compound & space group & system & theory & remark & result & expt. \\
\hline
LaYSbO2(100) surface & I4mm & 5.9 Å film & r2SCAN & - & surface energy σ 0.93 J/m² & - \\
BeHg6Te7 & R3 & neutral Te vacancy defect (site 3 of 3), 28-atom cell & HSE12 & - & theoretical largest gap near EF 1.492 eV; theoretical electronic gap between occupied and empty levels 1.492 eV & - \\
TiCoSi4 & R-3m & (11-20) surface, 7.2 Å film & LDA & - & D(E) averaged from about 0.2 eV below to about 0.2 eV above EF 0.658 states/eV per atom & - \\
In2Al2S3Se & - & sheet & PBEsol+D3 & - & CBM effective mass 0.71 m0 & - \\
Ti2CuAl & Pmmm & neutral Cu vacancy defect, 32-atom cell, from the pure elements & WC & doubtful: it includes the strain energy of another functional's geometry & E_form 2.14 eV & - \\
Sc3Ru2Al(110) surface & P4/mmm & 9.1 Å film & optB88-vdW & - & workfunction 4.25 eV & - \\
Sr3PtGa3Ge2(10-10) surface & P-62m & 18.6 Å film & HSE12s & - & workfunction 2.78 eV & - \\
WRh3Al2 & P4/mmm & - & HSE06 & doubtful: it includes the strain energy of another functional's geometry & E_f -0.95 eV atom⁻¹ & - \\
RbHgF2Br(110) surface & P2_1/m & 11.7 Å film & LDA & doubtful: it includes the strain energy of another functional's geometry & surface energy σ 0.25 J/m² & - \\
BaAu2SnSb & I-4m2 & neutral Sb-on-Sn antisite, 25-atom cell, from the pure elements & PBEsol & - & E_form 0.14 eV & - \\
SrZrN2 & R-3m & - & HSE06 & - & theoretical largest gap near EF 1.167 eV; theoretical electronic gap between occupied and empty levels 1.167 eV & - \\
BeTlCl3(001) surface & C2/m & 10.5 Å film & HSEsol & - & IP 7.76 eV & - \\
Hf18Zr6N11F & Cm & - & optB88-vdW & - & D(E) averaged from about 0.4 eV below to about 0.4 eV above EF 0.656 states/eV per atom & - \\
MgTm & Pm-3m & (110) surface, 5.4 Å film & r2SCAN & - & surface energy σ 0.64 J/m² & - \\
Mg6Pd2Cu & P-3m1 & - & EAM (force field) & - & elastic modulus C11 107.6 GPa; elastic modulus C12 47.41 GPa; elastic modulus C13 30.73 GPa; elastic modulus C33 104.5 GPa; elastic modulus C44 15.38 GPa & - \\
Mg2Pd2Ga3(001) surface & C2/m & 12.4 Å film & PBEsol & doubtful & D(E) averaged from about 0.2 eV below to about 0.2 eV above EF 0.359 states/eV per atom & - \\
HfTi4NbN6 & P3m1 & Sn substituting for Ti (site 1 of 4), 1 in 16 & MACE-MPA-0 (machine-learned potential) & - & substitutional energy 6.53 eV & - \\
lithium hexatitanate (Li2Ti6O13) & C2/m & N dopant on an O site (site 2 of 7), 3.85% N & PBEsol+U & - & total spin moment ms of the cell 1 μ_B; maximum local spin moment 0.535 μ_B & - \\
Sr4Ag(001) surface & I4/m & 4.0 Å film & HSE03 & doubtful: it includes the strain energy of another functional's geometry & surface energy σ 0.42 J/m² & - \\
Cd2HgTe3(010) surface & Cc & 20.7 Å film & HSE06 & - & IP 5.61 eV & - \\
arsenopyrite-type FeAsTe(010) surface & - & 12.1 Å film & HSEsol & - & electron affinity χ 4.47 eV & - \\
ordered Mg0.8Zn0.2Se & R3m & - & PBEsol & - & elastic modulus C13 34.31 GPa; elastic modulus C33 85.25 GPa; elastic modulus C44 13.66 GPa; Poisson's ratio νH in the Hill approximation 0.352; polycrystalline P-wave velocity 4.467 km s⁻¹; isotropic aggregate VS 2.135 km s⁻¹ & - \\
La2PdGa(110) surface & P4/mmm & 7.7 Å film & PBEsol & - & workfunction 3.14 eV & - \\
Ba2CoZnN & P4/mmm & Mg dopant on a Co site, 1 in 6 & r2SCAN & - & substitutional energy 0.34 eV & - \\
SrMgSn & Pnma & (001) surface, 13.1 Å film & r2SCAN & - & electron affinity χ 2.14 eV & - \\
Pd2Ag2Al & I4/mmm & - & r2SCAN+SOC & - & D(E) averaged from about 0.2 eV below to about 0.2 eV above EF 0.251 states/eV per atom & - \\
La4GeAsS2 & P2/m & neutral Ge-on-As antisite, 32-atom cell, from the pure elements & SevenNet-0 (machine-learned potential) & - & E_form 1.53 eV & - \\
Ag4Zn4Al3GaTe12 & P1 & - & PET-OMat-S (machine-learned potential) & - & volume 30.9 A^3/atom & - \\
RbKS(010) surface & Pnma & 9.9 Å film & PBEsol & - & electron affinity χ 1.35 eV & - \\
YScCTe & P63mc & (11-20) surface, 5.5 Å film & r2SCAN & - & IP 4.20 eV & - \\
Zr3S3Se2Te & Cm & free-standing 2D crystal, 1 layer & LDA & doubtful & IP 5.27 eV & - \\
ordered PbSe0.5Te0.5(100) surface & Pmn2_1 & 6.8 Å film & GW (G₀W₀@r2SCAN) & - & theoretical band gap Eg 1.51 eV & bulk PbSe0.5Te0.5 (alloy, Fm-3m): band gap = 0.3 eV (300 K, optical gap) \\